MgNbB4 in Immm, (011) surface by DFT-r2SCAN → specific surface energy 2.54 J/m^2
LiSrN in P4₂/mmc, No. 131, temperature: 300 by Boltzmann equation in PET-MAD, on a structure that the potential relaxed and DFT didn't → coherence fraction κ_C/κ_L at room temperature (MLIP, BTE) 3.00 %, fractional four-phonon scattering rate Γ_4/Γ_tot of heat-carrying phonons at room temperature from the Boltzmann transport equation (BTE) using an ML interatomic potential 7.0 %, phonon mean free path at 50% cumulative lattice thermal conductivity at room temperature (BTE, machine-learning potential) 31.2 nm, phonon thermal conductivity along a at room temperature from the BTE with MLIP force constants 13.08 W/m-K, κ_ph,b (300 K, MLIP + BTE) 13.08 W/m-K, κ_L along c at room temperature (MLIP-BTE) 7.82 W/m-K
tetragonal tin monophosphide by DFT-r2SCAN → net magnetization 0.00 μB/atom
GeO₂ (germanium(IV) oxide) in I4/m, No. 87 by B3LYP → net magnetization 0.00 μB/atom
BiSc₂O₂ (101) surface in I4/mmm, No. 139 by DFT-r2SCAN → electron work function 4.05 eV
Ag₂O₃ (silver sesquioxide) in Fdd2, No. 43 by r2SCAN+rVV10 → cell volume per atom 12.2 A^3/atom [experiment: volume = 12.36 Å³/atom (diffraction)]
monoclinic tridymite (silicon(IV) oxide) in Cc, No. 9 by DFT-r2SCAN → volumetric mass density 2.25 g/cm3, energy relative to competing phases 7 meV per atom, atomization energy per atom 6.46 eV per atom [experiment: SiO2 (phase not stated): cohesive energy = 6.24 eV per atom (atomization enthalpy at 298 K, from measured heats, thermochemical cycle); SiO2 (α-tridymite): density = 2.26 g/cm³]
Li₂CaTiO₄ in I4̄2m, No. 121 by DFT-r2SCAN → net magnetization 0.00 μB/atom
NdLuSc₂O₆ in Pmn2₁, No. 31 by DFT-r2SCAN → volumetric mass density 6.74 g/cm3, energy relative to competing phases 29 meV per atom
NaBiFeTaO₆ in R3, No. 146 by r2SCAN+U, with HSE06's ε∞ → ε_s 32.3
Sr₂IrAl in R3m, No. 160 by r2SCAN+rVV10 → net magnetization 0.00 μB/atom
AlRhO3 in R3m by r2SCAN, Reuss's bound at 300 K → r2SCAN Reuss-averaged bulk modulus at room temperature 234.0 GPa
Si₁₆C₁₅N in I4̄3m, No. 217 by r2SCAN, from the optical spectrum → Drude plasma energy ħω_p 3.07 eV
Ru2Se3S in R-3, temperature: 300 by Boltzmann equation in r2SCAN+rVV10 → mean phonon thermal conductivity κ_ph at room temperature calculated using r2SCAN with van der Waals corrections 13.7 W/m-K, lowest principal lattice thermal conductivity at room temperature from the phonon Boltzmann equation with r2SCAN force constants 12.61 W/m-K, max/min LTC anisotropy at room temperature (DFT-r2SCAN + BTE) 1.27, mean relative spectral width of the phonon modes at room temperature from Boltzmann transport theory at the r²SCAN level 0.42 %, ratio of coherence conductivity κ_c to total lattice thermal conductivity κ_L at room temperature (BTE with the r2SCAN functional) 1.71 %
LiGaTiGeO₆ in Cm, No. 8 by r2SCAN, of the electrons alone, at long wavelengths → birefringence Δn 0.249, real part of the refractive index 2.078
NaCoPtO₄ in Pnma, No. 62 by DFT-r2SCAN → bulk modulus 164 GPa